Simulation summary

Compound & Symmetry & System & Functional & Computed band-gap energy [eV] & experiment \\
\hline
Bi₃SbTe₆ & Pm & sheet, 2 layers & DFT (LDA) & 0.58 & - \\
YNi2B2C & I4/mmm & (100) surface, 3.5 Å film & PBE+rVV10L & 0.00 & bulk YNi2B2C (I4/mmm): band gap 0 eV (a metal, no gap) \\
SnBiSbTe₄ & R3m & sheet, 2 layers & r²SCAN+rVV10 & 0.57 & - \\
Na₂LiRh₃O₆ & C2/m & - & DFT-HSE06 & 3.17 & - \\
NaLi3H4 & Pm-3m & - & GW (G0W0@PBEsol) & 5.31 & - \\
CsI & - & (110) film, about 11 Å thick & DFT (LDA) & 3.27 & - \\
B2 AlRu & - & (110) slab, 10.6 Å film & DFT-PBE & 0.00 & bulk AlRu (Pm-3m): band gap 0 eV (metallic, no gap) \\
Sc₃AlN₄ & C2/m & - & DFT-PBE & 0.35 & - \\